{"formula": "lutetium scandium molybdenum carbide (LuSc3Mo4C8)", "sg": "P-3m1", "xc": "r²SCAN", "computed band gap [eV]": 0.00}
{"formula": "ScV2MoC3H", "sg": "R3m", "xc": "r²SCAN", "shear modulus [GPa]": 98, "Young's modulus [GPa]": 259}
{"formula": "rubidium rhenium oxide (RbReO4)", "sg": "F-43m", "xc": "PBE0", "magnetic moment [μB per atom]": 0.00}
{"formula": "B2O4Zn (102)", "sg": "I-4", "xc": "r²SCAN", "surface energy [J/m²]": 1.22}
{"formula": "In2S3", "sg": "R-3m", "xc": "r²SCAN+rVV10", "formation energy [eV per atom]": -0.74, "expt.": "In2S3 (I41/amd): formation enthalpy -355.6 kJ/mol (298 K)"}
{"formula": "sodium lead phosphide (NaPbP)", "sg": "P63mc", "case": "(10-10) face", "xc": "r²SCAN+rVV10", "work function [eV]": 3.26}
{"formula": "strontium copper oxide (Sr4Cu2O7)", "sg": "P21/c", "xc": "AMSET without the carriers' screening of phonons (r²SCAN's bands fitted to HSE06's, with spin-orbit coupling)", "share of polar phonons in the pure crystal's scattering of electrons at 900 K [%]": 98, "ratio of the best axis's peak power factor with electrons at 900 K by AMSET to the worst axis's at that doping": 2.7, "peak power factor with electrons at 900 K by AMSET along the best axis [μW/(cm K²)]": 0.9, "conductivity with 10¹⁹ electrons per cm³ at 900 K by AMSET [S/cm]": 0.00, "mobility with 10¹⁹ electrons per cm³ at 900 K by AMSET [cm²/(V s)]": 0.0}
{"formula": "gallium vanadium oxide (GaVO4)", "sg": "P2/c", "xc": "r²SCAN+U", "formation energy [eV per atom]": -2.23}
{"formula": "CCaN2Ta2", "sg": "P63/mmc", "case": "spin-orbit: if heavy", "xc": "Eliashberg theory (on r²SCAN's linear response, with PBEsol's spin-orbit correction)", "superconducting temperature by isotropic Eliashberg theory [K]": 4.7, "superconducting temperature by anisotropic Eliashberg theory in r2SCAN, with any correction for spin-orbit coupling [K]": 4.5, "electron-phonon coupling λ": 0.68, "logarithmic mean energy of the phonons that couple in r2SCAN, with any correction for spin-orbit coupling [meV]": 19.4, "Sommerfeld coefficient γ in r2SCAN, with any correction for spin-orbit coupling [mJ/(mol K²)]": 3.68, "London penetration depth without defects in r2SCAN, with any correction for spin-orbit coupling [nm]": 68}
{"formula": "Be4O6Si", "sg": "C222", "xc": "HSE06", "computed band gap [eV]": 8.49}
{"formula": "tungsten aluminum boride (W4Al3B4)", "sg": "Immm", "xc": "r²SCAN+rVV10", "magnetic moment [μB per atom]": 0.00}
{"formula": "CSi (110)", "sg": "Pm-3n", "xc": "r²SCAN", "ionization energy [eV]": 5.78, "expt.": "CSi (cubic, F-43m): ionisation energy 7 eV (photoemission threshold)"}
{"formula": "AgIn intermetallic", "sg": "Pm-3m", "xc": "G0W0@r²SCAN", "lifetime of electrons at 2 eV by G0W0 [fs]": 14.1, "inelastic mean free path of electrons at 2 eV by G0W0 [nm]": 22.5, "inelastic mean free path of electrons at 5 eV by G0W0 [nm]": 4.7, "lifetime of holes at 2 eV by G0W0 [fs]": 12.6, "inelastic mean free path of holes at 2 eV by G0W0 [nm]": 15.6}
{"formula": "MnCoRhGa intermetallic", "sg": "F-43m", "xc": "r²SCAN", "largest atomic moment [μB]": 3.67, "magnetisation [T]": 0.00, "size of the spin polarisation at Fermi level [%]": 0.00, "lead of parallel spins over the best other order [meV per magnetic atom]": -4, "expt.": "MnCoRhGa (alloy, Fm-3m): saturation moment per atom 0.8475 μB (5 K, SQUID magnetometry)"}
{"formula": "Sc3RuN", "sg": "Pm-3m", "case": "(210) surface", "xc": "r²SCAN", "surface energy [J/m²]": 1.49}
{"formula": "technetium silicide (Tc5Si3)", "sg": "I4/mcm", "case": "spin-orbit: if heavy", "xc": "isotropic Eliashberg theory in r²SCAN", "superconducting temperature by isotropic Eliashberg theory [K]": 11.5}
{"formula": "aluminum chloride (AlCl3)", "sg": "I4132", "xc": "r²SCAN", "bulk modulus [GPa]": 19}
{"formula": "delafossite AlCuO2", "sg": "R-3m", "xc": "r²SCAN", "mean linear thermal expansion at 300 K in the full quasi-harmonic approximation by r2SCAN [10⁻⁶/K]": 6.6, "share of the positive part of the expansion at 300 K that modes with a negative Grüneisen parameter cancel, by r2SCAN [%]": 0.00, "ratio of the lattice thermal conductivity to the linear expansion at 300 K in r2SCAN [MW/m]": 9.51, "expt.": "linear thermal expansion coefficient 11.2 10⁻⁶/K (delafossite, along a, 298 to 1273 K)"}
{"formula": "N2Na3O6Sc3Zr2", "sg": "R-3m", "xc": "r²SCAN+rVV10", "formation energy [eV per atom]": -2.81}
{"formula": "yttrium scandium oxide (YSc2O4)", "sg": "Cmcm", "case": "(001) face", "xc": "r²SCAN", "work function [eV]": 3.64}
{"formula": "Ta2OsAl3 intermetallic", "sg": "P63/mmc", "case": "(11-20) face", "xc": "GGA-PBEsol", "work function [eV]": 4.17}
{"formula": "iron chromium tungsten nitride (Fe3Cr3W8N16)", "sg": "R-3m", "case": "gap: HSE06, wavelength: 248, period: 100, width: 30, height: 150", "xc": "Meep, on r²SCAN", "wire-grid extinction ratio at 248 nm [dB]": 42.2, "wire-grid transmittance at 248 nm [%]": 40}
{"formula": "Sr3LaBi3 intermetallic", "sg": "C2", "xc": "r²SCAN+rVV10", "lattice thermal conductivity along a at 300 K by the Boltzmann equation in r2SCAN [W/(m K)]": 1.27, "lattice thermal conductivity along b at 300 K by the Boltzmann equation in r2SCAN [W/(m K)]": 1.19, "lattice thermal conductivity along c at 300 K by the Boltzmann equation in r2SCAN [W/(m K)]": 1.26, "free path beyond which half of the heat is carried at 300 K by the Boltzmann equation in r2SCAN [nm]": 23.2, "mean lattice thermal conductivity with one isotope of each element at 300 K by the Boltzmann equation in r2SCAN [W/(m K)]": 1.23, "share of the heat-carrying phonons' scattering that is by four-phonon collisions at 300 K by the Boltzmann equation in r2SCAN [%]": 6.4}
{"formula": "cadmium phosphide (CdP2)", "sg": "I4122", "case": "temperature: 300", "xc": "r²SCAN", "lattice thermal conductivity along c at 300 K by the Boltzmann equation in r2SCAN [W/(m K)]": 6.95, "expt.": "CdP2 (P43212): thermal conductivity 15 W/(m K) (single crystal, 300 K)"}